First-principles data

| Formula | Symmetry | System | Theory | Remark | Result | expt. |
|---|---|---|---|---|---|---|
| trigonal Zn₂Hg₃CdSe₆ | P3m1 | - | PET-MAD-S 1.6 (machine-learned potential) | - | bulk modulus K 50 GPa | - |
| orthorhombic SrSiN₂ | Cmce | - | hybrid DFT (HSE06) | - | ΔHf -1.2 eV atom⁻¹ | - |
| monoclinic ordered Ba₁.₅Sr₀.₅Ag₂S₃ | Cm | on the lattice of Ba3SrAg4Se6 | DFT-PBEsol | - | computed electronic band gap 1.1 eV | - |
| monoclinic AlGaSTe₂ | Cc | - | DFT (r2SCAN) | - | static relative permittivity 10 | - |
| monoclinic ordered Ca₂SiSe₃.₅S₀.₅ | Pm | -0.8% biaxial strain in the (100) plane | DFT (r2SCAN) | - | longest center-to-vertex distance in the Se coordination polyhedron 2.289 Å; lattice strain Δd/d0 of the (100) planes 0.603 % | - |
| tetragonal SnAuNiPd | I-4m2 | - | rev-vdW-DF2 | - | computed electronic band gap 0.0 eV | - |
| γ-Ca₂SiO₄ | Pnma | - | DFT (r2SCAN) | - | static relative permittivity 8 | - |
| orthorhombic NiMo | Pmma | - | DFT (r2SCAN) | - | ΔHf 0.0 eV atom⁻¹ | - |
| GeSi3 | P-4m2 | -1.5% biaxial strain in the (001) plane | DFT (r2SCAN) | - | lattice strain Δd/d0 of the (001) planes 1.091 % | - |
| Ruddlesden–Popper Ti₂Sr₃O₇ | - | - | r²SCAN+D3(BJ)-ATM | - | average volume per atom 13 Å³ per atom | volume 12.92 Å³/atom (diffraction) |
| rhombohedral Ga₃BP₄ | R3m | -1% uniaxial strain along [0001] | rVV10 | - | average volume per atom 19 Å³ per atom | - |
| orthorhombic ZrHf₂N | Cmmm | +2.4% uniaxial strain along [010], other dimensions held | DFT-PBEsol | without LO-TO splitting | highest phonon wavenumber at q = 0 (without LO–TO splitting) 621 cm^-1 | - |
| cubic SnInP | F-43m | - | MS2 | - | ΔHf 0.4 eV atom⁻¹ | - |
| hexagonal VTiGe | P-62m | - | DFT-PBEsol | - | Voigt-Reuss-Hill Poisson ratio ν_VRH 0.318; aggregate compressional wave velocity VP 6.261 km s⁻¹; shear sound speed (polycrystalline) 3.233 km s⁻¹; ΘD (elastic) 439.8 K | - |
| tetragonal GaP | P4₂/mnm | - | MACE-MPA-0 (machine-learned potential) | - | average volume per atom 22 Å³ per atom | GaP (F-43m): volume 20.24 Å³/atom (diffraction) |
| PdSiS3 | C2/m | -2.25% uniaxial strain along [010] | DFT (LDA) | - | average volume per atom 19 Å³ per atom | - |
| monoclinic Mg₂BN₂Br | C2/c | at 2 GPa | DFT (r2SCAN) | - | longest center-to-vertex distance in the B coordination polyhedron 1.332 Å; ΔV/V0 -2.749 % | - |
| tetragonal ordered Mg₀.₅Hg₀.₂₅Zn₀.₂₅Se | I-42m | - | hybrid DFT (HSE06) | - | average volume per atom 26 Å³ per atom | - |
| cubic AgAuNi₂ | Fm-3m | on the lattice of Ni2AuSn | DFT-PBEsol | - | magnetic moment per atom 0.1 μB/atom | - |
| tetragonal AgEuSeF | P4/nmm | +1% uniaxial strain along [110] | DFT-PBEsol | - | average transverse strain -0.342 % | - |
| rhombohedral AlZnNiLa | R3m | - | PET-OMat-S (machine-learned potential) | - | bulk modulus K 71 GPa | - |
| tetragonal Ru₃Ta₂Sc | P4/mmm | - | DFT-PBEsol | - | single-crystal elastic constant C33 325.1 GPa; single-crystal elastic constant C44 88.99 GPa; intraband plasma frequency ωp (isotropic average) 3.969 eV; basal-plane Drude plasma energy ħω_p 4.518 eV; ωp ∥ c 2.535 eV; direction-averaged ρλ 14.06 10⁻¹⁶ Ω m² | - |
| tetragonal Al₃NiRu₂ | P4/mmm | - | OFR2 | - | density of states N(E) averaged over approximately EF ± 0.2 eV 0.562 states/eV per atom | - |
| orthorhombic Ga₂AlN₃ | Imm2 | - | RPA@r²SCAN | - | ΔHf -0.9 eV atom⁻¹ | - |
| rhombohedral AlAu₂La | R-3m | - | mBEEF | - | density of states N(E) averaged over approximately EF ± 0.2 eV 0.723 states/eV per atom; ⟨vF⟩ 4.768 10⁵ m/s | - |
| tetragonal Ga₂Ni₃W | P4/mmm | - | DFT-PBEsol | - | lowest zone-center optical phonon frequency (negative if imaginary) 94.43 cm^-1 | - |
| orthorhombic W₅Sc | Cmmm | - | PET-MAD-S 1.6 (machine-learned potential) | - | lowest zone-center optical phonon frequency (negative if imaginary) 137.8 cm^-1 | - |
| cubic SnHf₃O₈ | P-43m | - | DFT (r2SCAN) | - | bulk modulus K 246 GPa | - |
| orthorhombic ordered Cd₀.₇₅Zn₀.₂₅Te | Pmm2 | - | WC | doubtful: it includes the strain energy of another functional's geometry | ΔHf -0.4 eV atom⁻¹ | - |
| orthorhombic W₂B₃ | Imm2 | - | HSE12s | - | computed electronic band gap 0.0 eV | - |
| tetragonal InCuSb | P4/nmm | - | hybrid DFT (HSE06) | - | computed electronic band gap 0.0 eV | - |
| tetragonal NiCo₂RuSi₈ | P4/mmm | - | hybrid DFT (HSE06) | - | computed electronic band gap 0.0 eV | - |